Sc3Ga5O12 (Pm) | HSE | computed electronic band gap: 4.87 eV
TiSn2O4 (P42/mbc) | r2SCANh | computed electronic band gap: 1.87 eV; vs experiment: band gap = 1.5 eV (powder, surface photovoltage spectroscopy)
Fe2O(SO4)2 (C2/m) | r2SCAN+U | computed electronic band gap: 2.80 eV
Li2ThPd5 (I4/mmm) | r²SCAN | computed electronic band gap: 0.00 eV
Cu3In2GaSe6 (C2) | HSE | computed electronic band gap: 0.99 eV
Ag3SbO4 (P4_122) | HSE | computed electronic band gap: 1.18 eV
Al3BN4 (Cm) | HSE | computed electronic band gap: 5.29 eV
microcline (KAlSi3O8) | HSE | computed electronic band gap: 6.80 eV
Na2GeS3 (P-1) | HSE | computed electronic band gap: 3.39 eV
GeSeS (P2_1/c) | HSE | computed electronic band gap: 2.61 eV
Be2GeSiP4 (I-4) | r²SCAN | computed electronic band gap: 1.09 eV
Sr2La2O5 (Cmcm) | PBE0 | computed electronic band gap: 5.27 eV
wurtz-stannite Cu2MgSiS4 | HSE | computed electronic band gap: 3.06 eV; vs experiment: band gap = 3.2 eV (orthorhombic)
Ag2MgSiTe4 (I-42m) | DD-r2SCANH with spin-orbit coupling | computed electronic band gap: 1.43 eV
SrAl4O7 (Pnma) | r²SCAN | computed electronic band gap: 4.74 eV; vs experiment: SrAl4O7 (C2/c): optical gap = 5.11 eV (powder, doped with 15% Dy3+, combustion synthesis, UV absorption)
ScInTe3 (R3c) | HSE | computed electronic band gap: 1.09 eV
Cu2CdSiSe4 (I-42m) | DD-RSH-CAM with spin-orbit coupling | computed electronic band gap: 1.93 eV
cubic KAlO2 | r²SCAN | computed electronic band gap: 3.71 eV
Ba2BiIrO6 (R-3) | r²SCAN (remark: without spin-orbit coupling) | computed electronic band gap: 0.00 eV
PrAuSn (P6_3mc) | r²SCAN (remark: 4f levels left out) | computed electronic band gap: 0.00 eV
Pb3TiO5 (P21) | G0W0 with spin-orbit coupling | computed electronic band gap: 3.96 eV
Ca4Te3S (P4/mmm) | DD-r2SCANH with spin-orbit coupling | computed electronic band gap: 2.53 eV
InSnSe (R-3m) | HSE | computed electronic band gap: 0.00 eV
NaLaZr2O6 (Imm2) | r2SCAN+rVV10 | computed electronic band gap: 4.28 eV
Ga4GeSb2Te (I-42m) | HSE | computed electronic band gap: 0.91 eV
Sr3Ga3Al (C2/m) | r2SCAN+rVV10 | computed electronic band gap: 0.00 eV
Cu3NbO4 (I-42m) | HSE | computed electronic band gap: 1.38 eV
AgCdInS3 (Cm) | HSE | computed electronic band gap: 1.25 eV
Ni6SiP (P21/m), no spin | r²SCAN | computed electronic band gap: 0.00 eV
Hf2(CN2)N2 (P-3m1) | rev-vdW-DF2 | computed electronic band gap: 2.48 eV
K2WO4 (C2/m) | r2SCAN+U | computed electronic band gap: 5.20 eV
alpha-AgSbS2 (C2/c) | DD-RSH-CAM with spin-orbit coupling | computed electronic band gap: 2.08 eV; vs experiment: band gap = 1.7 eV (miargyrite)